Task: estimate the r2SCAN+rVV10 result for monoclinic Br6 Pd1 Pt2 (space group #15).
Answer: calculated smallest same-k valence-to-conduction gap with SOC 0.87 eV

Task: estimate the r2SCAN+rVV10 result for triclinic C₇H₁₀OS₄Si (space group #2).
Answer: calculated band gap 2.95 eV

Task: estimate the r2SCAN+rVV10 result for triclinic C₃₀H₂₄CoN₄O₁₄ (space group #2).
Answer: 2p-projected electron count per C site in the occupied bands 2.5, occupied C 2p band centre relative to the VBM -6.38 eV, 2p-projected electron count per O site in the occupied bands 4.6 and occupied O 2p band centre relative to the VBM -4.83 eV

Q: What does DFT-r2SCAN give for rhombohedral terbium (Tb) (space group #166) (remark: 4f moments left out)?
A: The volume dependence of the magnetic moment, ∂ln m/∂ln V is 1.26 and the B is 39.1 GPa.
In experiments on Tb (P63/mmc), the bulk modulus is 38.7 GPa (CRC handbook value).